VRuCu2 [P4/mmm] was studied in MACE-MPA-0 (machine-learned potential) (remark: without LO-TO splitting), where its highest Γ-point phonon frequency equals 238 cm^-1.

Within DFT (PBEsol), Pb4CdTe5 [#71] (remark: without LO-TO splitting) is found to have a highest Γ-point phonon frequency of 117 cm^-1.

CaMg2NP [P4/mmm] was studied in PET-OMAD-S (machine-learned potential) (remark: without LO-TO splitting), where its highest Γ-point phonon frequency equals 563 cm^-1.

Within MACE-MPA-0 (machine-learned potential), HfZnNiAl [#186] (remark: without LO-TO splitting) is found to have a highest Γ-point phonon frequency of 330 cm^-1.

ordered SrZn0.5Cd0.5OSe [#8] (same cell size and shape as Sr2ZnCdO2Te2) was studied in DFT (PBEsol) (remark: without LO-TO splitting), where its highest Γ-point phonon frequency equals 456 cm^-1.

HfMoGe [#62] (+1.5% uniaxial strain parallel to [010]) was studied in SevenNet-l3i5 (machine-learned potential) (remark: without LO-TO splitting), where its highest Γ-point phonon frequency equals 268 cm^-1.

Within DFT (PBEsol), CuZn2WAs4 [#121] (remark: without LO-TO splitting) is found to have a highest Γ-point phonon frequency of 267 cm^-1.

GaBrI2 [P-1] (at 2 GPa) was studied in SevenNet-0+D3(BJ) (machine-learned potential) (remark: without LO-TO splitting), where its highest Γ-point phonon frequency equals 289 cm^-1.

Within HSE06 hybrid DFT, ordered In0.6Al0.4P0.6As0.4 [#44] (-1% (001) biaxial strain) (remark: without LO-TO splitting) is found to have a highest Γ-point phonon frequency of 428 cm^-1.

SrCaLi [#129] was studied in HSE06 hybrid DFT (remark: without LO-TO splitting), where its highest Γ-point phonon frequency equals 242 cm^-1.

K6H4IBr [#12] was studied in DFT (PBEsol) (remark: without LO-TO splitting), where its highest Γ-point phonon frequency equals 679 cm^-1.

Within PET-MAD-S 1.6+D3(BJ) (machine-learned potential), ordered Ba0.75Ca0.25Te [#65] (remark: without LO-TO splitting) is found to have a highest Γ-point phonon frequency of 162 cm^-1.

H3BOF4 [#2] (pressure: 1.5 GPa) was studied in r2SCAN+D3(BJ) (remark: without LO-TO splitting), where its highest Γ-point phonon frequency equals 3291 cm^-1.

Within SevenNet-l3i5 (machine-learned potential), NiAlSb [F-43m] (remark: without LO-TO splitting) is found to have a highest Γ-point phonon frequency of 231 cm^-1.

Within HSE06 hybrid DFT, KLaS2 [#166] (-3% uniaxial strain parallel to [1-100]) (remark: without LO-TO splitting) is found to have a highest Γ-point phonon frequency of 250 cm^-1.

Within HSE06 hybrid DFT, Ti4HfC4 [#87] (remark: without LO-TO splitting) is found to have a highest Γ-point phonon frequency of 670 cm^-1.

Within SevenNet-0 (machine-learned potential), ZrMnCoGe [#216] (remark: without LO-TO splitting) is found to have a highest Γ-point phonon frequency of 202 cm^-1.

AgLaZnIn2 [I-4m2] was studied in PET-MAD-S 1.6 (machine-learned potential) (remark: without LO-TO splitting), where its highest Γ-point phonon frequency equals 190 cm^-1.

Within HSE06 hybrid DFT, PbTe3 [P4/mmm] (remark: without LO-TO splitting) is found to have a highest Γ-point phonon frequency of 129 cm^-1.

Within r2SCAN meta-GGA, TiCu2Al [#225] (+3% uniaxial strain parallel to [110]) (remark: without LO-TO splitting) is found to have a highest Γ-point phonon frequency of 310 cm^-1.

Within DFT (PBEsol), GeS2 [I-42d] (+3% biaxial strain in the (001) plane, other dimensions held) (remark: without LO-TO splitting) is found to have a highest Γ-point phonon frequency of 394 cm^-1.

CdO [#160] (-2% uniaxial strain parallel to [0001]) was studied in PET-OMat-S+D3(BJ) (machine-learned potential) (remark: without LO-TO splitting), where its highest Γ-point phonon frequency equals 439 cm^-1. Measurements on unstrained CdO (rocksalt, Fm-3m) find a highest zone-centre phonon of 262 cm⁻¹ (infrared measurements).

Within DFT (PBEsol), Ti3Au [#123] (remark: without LO-TO splitting) is found to have a highest Γ-point phonon frequency of 283 cm^-1.

Within DFT (PBEsol), SnPb2CGe2 [#119] (shear strain of +3.6% between the [001] and [110] directions) (remark: without LO-TO splitting) is found to have a highest Γ-point phonon frequency of 407 cm^-1.